compound; symmetry; case; experiment; functional; result
Ba2WO5; Pnma; +0.5% biaxial strain in the (001) plane; -; DFT (r2SCAN); "total energy per atom referenced to zero strain 0.231 meV atom⁻¹; average in-plane stress (tensile positive) 0.753 GPa"
WNb2S2Se2Te2; P3m1; -; -; HISS; calculated electronic band gap 0.00 eV
WPd4; R-3m; -; -; PET-OMat-S (machine-learned potential); K0 185 GPa
La2OS2; P4/nmm; -; -; MACE-MPA-0+D3(BJ) (machine-learned potential); E_f -2.77 eV/atom
MgCd2ZnTe4; P-42m; -; -; hybrid DFT (HSE06); electron effective mass 0.13 m₀
InZn2Rh3; P4/mmm; -; -; SevenNet-0 (machine-learned potential); volume 15.0 Å³/atom
Pb2Cd5Se7; R3m; -; -; AM05; electron effective mass 0.20 m₀
CdSr2O3; I4/mmm; -; -; DFT (r2SCAN); volume 15.9 Å³/atom
FePO4; C2; -; FePO4 (Pnma): ordered moment = 4.15 μB (for Fe, at 2 K, by neutron diffraction, on a powder); mBEEF; maximum local spin moment 4.110 μB
Rh3Ni3Ru2Al8; P4/mmm; P4/mmm order with 83% unlike pairs; -; DFT (r2SCAN); "electronic DOS in a window of about ±0.4 eV centered on the Fermi energy 0.356 states/eV per atom; configurational energy relative to the ordered P4/mmm structure containing 50% unlike pairs 17.06 meV atom⁻¹"
Zn2PtGe; P63/mmc; -; -; PET-OMat-S (machine-learned potential); E_f -0.26 eV/atom
BaMnSb2O8; C2/m; spins parallel; -; DFT (PBEsol); "length of lattice vector a 8.356 angstrom; b 5.554 angstrom; cell length c 7.723 angstrom; crystal density 5.235 g/cm³; average nearest-neighbor distance 1.942 angstrom"
XA-type CoFe2Si; -; -; -; GAM; volume 10.9 Å³/atom
Pb2AlNbO6; Fm-3m; on the lattice of Ba2AlNbO6; -; DFT (r2SCAN); "c44 107.1 GPa; polycrystalline Poisson's ratio ν (Hill average) 0.269; vL (polycrystal) 5.634 km/s; polycrystalline transverse sound velocity 3.167 km/s; Debye temperature derived from elastic moduli 450.0 K"
ZnAg2GeS2Se2; Fmm2; -; -; hybrid DFT (HSE06); volume 23.4 Å³/atom
Y4N2STe2; C2/m; -1.6% uniaxial strain along [001]; -; DFT (r2SCAN); volume 24.1 Å³/atom
C16H28N2O2Hg; C2; -; -; HSE06+D3; mean Hg-site bond distance (CN = 4) 2.257 angstrom
Ga4Zn2ZrHf; I4/mmm; +1% biaxial strain in the (110) plane; -; DFT (r2SCAN); volume 16.6 Å³/atom
AsCl5; P63/mmc; -; -; DFT-LDA; min. optical phonon freq. at Γ (imag. as negative) -42.42 1/cm
WFeS2Se2; C2/m; -; -; DFT-LDA; net magnetic moment μ 0.37 μB per atom
Al5NAs2Sb2; R3m; on the lattice of Ga5NAs2Sb2; -; DFT (r2SCAN); "average nearest-neighbor distance 2.345 angstrom; mean radius of the first coordination shell around the aluminum site 2.452 angstrom"
AlIn3ScN5; Imm2; +3% biaxial strain in the (001) plane; -; hybrid DFT (HSE06); "length of lattice vector a 3.534 angstrom; b 3.532 angstrom; cell length c 22.89 angstrom; crystal density 5.654 g/cm³; average nearest-neighbor distance 2.088 angstrom; minimum first-shell coordination distance d_min of N 1.962 angstrom"
Ca4SbBr5; C2/m; -; -; hybrid DFT (HSE06); electron effective mass 0.47 m₀
C6H3F3; C2/c; at 3 GPa; -; HSE06+BSE; "Eb (lowest direct exciton) 2.205 eV; excitation energy of the lowest-lying bright excitonic state 4.054 eV; refractive index at 589 nm including excitonic effects 1.811"